First-principles data

In the lab, Zn2Te3O8 (C2/c) shows a = 12.681, b = 5.2, c = 11.786 Å (single crystal, single-crystal X-ray diffraction, on the paper's own axes). At the DFT (PBEsol) level, Zn2Te3O8 in C2/c (+1% biaxial strain in the (001) plane) shows an a-axis length of 12.70 Å, a lattice parameter b of 5.260 Å, a c-axis lattice parameter of 11.60 Å, a volumetric mass density of 5.576 g/cm³, an average nearest-neighbor distance of 1.940 Å and a minimum first-shell coordination distance d_min of Zn of 2.013 Å.
As measured, Sb2Te3 (R-3m) at ambient pressure has a volume of 31.97 Å³/atom (302 K, diffraction). According to PBE+D3(BJ), Sb2Te3 in R-3m (under 1.5 GPa) has a V/N of 30.2 Å3/atom.
In the lab, TiH2 (Fm-3m) shows a = 4.46 Å (face-centered cubic, hydrogen-rich phase, composition presumed TiH2) and a density of 3.752 g/cm³ (fcc). At the DFT (r2SCAN) level, δ-TiH2 in Fm-3m shows an a-axis length of 4.409 Å, a volumetric mass density of 3.865 g/cm³, an average nearest-neighbor distance of 1.909 Å, a minimum first-shell coordination distance d_min of Ti of 1.909 Å and a longest center-to-vertex distance in the Ti coordination polyhedron of 1.909 Å.
At the DFT (PBEsol) level, KScSn2O6 in Amm2 shows a computed energy band gap of 1.19 eV.
According to hybrid DFT (HSE06), a free-standing 2D crystal of HfSnS2Se2 (ΔL/L0 = +3% along the in-plane direction orthogonal to a shortest lattice vector, other dimensions clamped) has a computed energy band gap of 0.29 eV.
According to vdW-DF-cx, a sheet of W2S3Se (+4% uniaxial strain along a shortest lattice vector) (remark: doubtful) has an E_vac − E_CBM of 3.85 eV.
According to DFT (PBEsol), V3Cu3Sn2 in P-6m2 (remark: doubtful: it includes the strain energy of another functional's geometry) has an E_f of 0.07 eV per atom.
At the DFT (PBEsol) level, Hf2RuNi in P4/mmm (+2% (001) biaxial strain, out-of-plane dimension fixed) shows an average nearest-neighbor distance of 2.781 Å, a minimum first-shell coordination distance d_min of Ru of 2.800 Å and a longest center-to-vertex distance in the Ru coordination polyhedron of 2.800 Å.
At the PET-OMAD-S+D3(BJ) (machine-learned potential) level, ordered InTe0.25Se0.25S0.5 in P3m1 shows a V/N of 27.4 Å3/atom.
According to DFT (r2SCAN), PbSc2B2O7 in R32 has a computed Eg^dir of 4.693 eV.
At the revPBE level, B2 TiRh shows a density of states within about 0.2 eV of the Fermi energy of 1.498 states/eV per atom and a ΔE relative to P-6m2 of -260.9 meV per atom.
According to DFT (PBEsol), ScSb5O12 in R-3m has an E_f of -1.59 eV per atom.
According to DFT (PBE), Ag2CuSn in Pmm2 (uniaxial [010] strain of +2%) has a density of states within about 0.2 eV of the Fermi energy of 0.272 states/eV per atom, an energy relative to the unstrained structure of 1.401 meV per atom and a uniaxial normal stress (compression negative) of 0.869 GPa.
According to rSCAN, ZrWAlC in P3m1 (P3m1-ordered, unlike-pair fraction 33%) (remark: doubtful: it includes the strain energy of another functional's geometry) has a relative energy E_rel (reference: P-6m2 ordering) of -20.18 meV per atom.
At the PET-OMat-S (machine-learned potential) level, V2CrTa3C6 in C2/m shows a V/N of 10.2 Å3/atom.
At the SevenNet-l3i5 (machine-learned potential) level, K2Ge2CS in P3m1 shows an elastic constant C44 of 17.59 GPa.